First-principles data

PBEsol gives the AlGeNa3Se(010) surface (Ima2) (20.6 Å thick layer) an E_vac − E_VBM of 2.63 eV.

r2SCAN predicts that a neutral missing titanium atom in rutile (O2Ti) (48-atom simulation cell, O-rich chemical potentials) has a ΔE_f of 6.11 eV.

PW91 predicts that the PdPtTe2(11-20) surface (R3m) (8.0 Å thick layer) has a mean density of states in a window of roughly ±0.2 eV centred on E_F of 0.621 states/eV per atom.

As measured, InGaO3 (P63/mmc) has a volume of 11.42 Å³/atom (diffraction). LDA gives InGaO3 (Cm) a mean atomic volume of 11.8 A^3/atom.

In experiments on InSe (layered, R3m), the electron affinity is 4.45 eV (few layers). HSE06@PBE gives a 2D sheet of monoclinic InSe (C2/m) (2 layers thick) an E_vac − E_CBM of 3.74 eV.

r2SCAN gives a neutral missing hafnium atom in HfMoN2 (P-6m2) (supercell size: 32 atoms) a mean density of states in a window of roughly ±0.4 eV centred on E_F of 0.501 states/eV per atom.

HSE06 predicts that the ordered Mg0.5Cd0.5S0.5Te0.5(11-20) surface (R3m) (6.5 Å thick layer) has an E_vac − E_VBM of 6.28 eV.

MACE-MPA-0 (machine-learned potential) gives ordered Hf0.75Zr0.25O2 (P1) a mean atomic volume of 11.4 A^3/atom.

PBEsol predicts that the AgAl3Cu(11-20) surface (P3m1) (4.2 Å thick layer) has a mean density of states in a window of roughly ±0.2 eV centred on E_F of 0.338 states/eV per atom.

LDA gives Ge3SiSn2 (P3m1) a mean density of states in a window of roughly ±0.4 eV centred on E_F of 0.068 states/eV per atom.

PBEsol gives the Ga3Y(0001) surface (P6_3/mmc) (6.8 Å thick layer) a work function Φ of 3.60 eV.

r2SCAN+SOC gives the (10-10) surface of MgYAg (P-62m) (19.6 Å film) a work function Φ of 3.21 eV.

PBEsol predicts that potarite (PdHg) (P4/mmm) has a mean density of states in a window of roughly ±0.4 eV centred on E_F of 0.300 states/eV per atom.

PBE gives the (11-20) surface of InAl4Sb5 (R3m) (8.9 Å film) an E_vac − E_VBM of 4.80 eV.

PET-OMat-S+D3(BJ) (machine-learned potential) predicts that the GaInN3Sc(11-20) surface (P3m1) (4.8 Å thick layer) has an E_surf of 2.35 J/m².

PBEsol predicts that the Au2Ge2MgTi(11-20) surface (R3m) (6.4 Å thick layer) has an E_vac − E_CBM of 4.44 eV.